Simulation summary

Compound; Space group; System; Method; Remark; Result; lab value
Ta5CN4; P-6m2, no. 187; F atom occupying a N lattice site (F_N) (site 2 of 2), 1 in 16; HSE06; -; density of states within about 0.4 eV of the Fermi level 0.165 states/eV per atom; -
Co2Al3; I4/mmm, no. 139; Cu atom occupying a Co lattice site (Cu_Co), 1 in 10; HISS; -; "density of states within about 0.4 eV of the Fermi level 0.154 states/eV per atom; spin polarisation near the Fermi level 26.54 %; net spin moment of the cell 7.449 μB; largest spin moment on one atom 1.355 μB"; -
AgS2; Pa-3; neutral Ag-on-S antisite, 24-atom cell; HSE06; -; density of states within about 0.4 eV of the Fermi level 0.371 states/eV per atom; -
Ba2CuO3; Immm, no. 71; N atom occupying an O lattice site (N_O) (next to 1 Cu), 6.67% N; r²SCAN; doubtful: the average over energy may be far from the value at the Fermi level itself, and can even change the other way; density of states within about 0.4 eV of the Fermi level 0.204 states/eV per atom; -
Ti6N; P-31m, no. 162; neutral native Ti interstitial (Ti_i), 28-atom cell; LDA; -; density of states within about 0.4 eV of the Fermi level 0.993 states/eV per atom; -
Hf3Zr3CN5; Pmm2, no. 25; As atom occupying a N lattice site (As_N) (site 3 of 5), 1 in 10; PBEsol; -; density of states within about 0.4 eV of the Fermi level 0.297 states/eV per atom; -
Fe6Co; R-3m; -; GAM; -; "density of states within about 0.4 eV of the Fermi level 0.628 states/eV per atom; spin polarisation near the Fermi level -55.48 %; largest spin moment on one atom 2.683 μB"; -
La2Zn6Ge3; P-62m, no. 189; Ga atom occupying a Zn lattice site (Ga_Zn) (7-fold site), 1 in 18; PBEsol; -; density of states within about 0.4 eV of the Fermi level 0.234 states/eV per atom; -
ordered HfS1.25Se0.5Te0.25; Cm, no. 8; neutral missing S atom (V_S) (site 2 of 5), 24-atom cell; r2SCAN+D3(BJ); -; density of states within about 0.4 eV of the Fermi level 0.286 states/eV per atom; -
CrCo5As; P4/mmm, no. 123; neutral Co antisite on the Cr site (Co_Cr), 28-atom cell; PBEsol; doubtful; "density of states within about 0.4 eV of the Fermi level 1.120 states/eV per atom; spin polarisation near the Fermi level -29.64 %; net spin moment of the cell 11.54 μB; largest spin moment on one atom 1.844 μB"; -
ScRhGa5; P4/mmm; neutral Ga vacancy (12-fold site), 28-atom cell; HSE06; -; density of states within about 0.4 eV of the Fermi level 0.272 states/eV per atom; -
Hf3Te2; I4/mmm, no. 139; Mo atom occupying a Hf lattice site (Mo_Hf) (13-fold site), 1 in 15; rev-vdW-DF2; -; density of states within about 0.4 eV of the Fermi level 0.541 states/eV per atom; -
B2 FeAl; -; -; r²SCAN; -; "density of states within about 0.4 eV of the Fermi level 1.021 states/eV per atom; spin polarisation near the Fermi level -79.48 %; largest spin moment on one atom 0.872 μB"; ordered moment 0 μB (for Fe)
Ta3W4N7; P-6m2, no. 187; C atom occupying a N lattice site (C_N) (site 4 of 4), 4.76% C; MS-PBEl; -; density of states within about 0.4 eV of the Fermi level 0.382 states/eV per atom; -
NiCuS4; C2/c, no. 15; -; TM; -; density of states within about 0.4 eV of the Fermi level 0.512 states/eV per atom; -
Hf8C4N3; C2/m, no. 12; Nb atom occupying a Hf lattice site (Nb_Hf) (next to 4 C and 1 N), 1 in 16; BEEF-vdW; -; density of states within about 0.4 eV of the Fermi level 0.245 states/eV per atom; -
TiNiCuZn; F-43m, no. 216; -; LDA; -; density of states within about 0.4 eV of the Fermi level 0.728 states/eV per atom; -
L12 Mg3In; -; -; r²SCAN; -; density of states within about 0.4 eV of the Fermi level 0.362 states/eV per atom; -
ordered CaNi2P0.5As1.5; C222, no. 21; Sn atom occupying an As lattice site (Sn_As) (4-fold site), 1 in 9; PBEsol; -; density of states within about 0.4 eV of the Fermi level 0.569 states/eV per atom; -
Mo6MnTe6; C2/m, no. 12; neutral Te antisite on the Mo site (Te_Mo) (site 2 of 3), 26-atom cell; r²SCAN; not the ground state; "density of states within about 0.4 eV of the Fermi level 0.327 states/eV per atom; spin polarisation near the Fermi level 0.98 %; net spin moment of the cell 8.915 μB; largest spin moment on one atom 4.451 μB"; -
MgScNi4; F-43m; neutral Mg vacancy, 24-atom cell; HSE06; -; density of states within about 0.4 eV of the Fermi level 0.552 states/eV per atom; -
inverse Heusler Fe2CoAl; -; Si atom occupying an Al lattice site (Si_Al), 1 in 8; r²SCAN; -; "density of states within about 0.4 eV of the Fermi level 0.745 states/eV per atom; spin polarisation near the Fermi level -51.42 %; net spin moment of the cell 48.57 μB; largest spin moment on one atom 2.826 μB"; -
Mg4IrPdGe2; P-6m2; -; SCAN; -; density of states within about 0.4 eV of the Fermi level 0.192 states/eV per atom; -
Hf2TiTaN; P4/mmm; -; HSE06; -; density of states within about 0.4 eV of the Fermi level 0.478 states/eV per atom; -